Computed values

2H-barium manganite (P6_3/mmc, hexagonal); r²SCAN+rVV10; volume per atom 13 A^3/atom [expt.: volume = 13.54 Å³/atom (diffraction)]
indium monoselenide (InSe) (I4/mcm, tetragonal); r²SCAN+rVV10; volume per atom 27 A^3/atom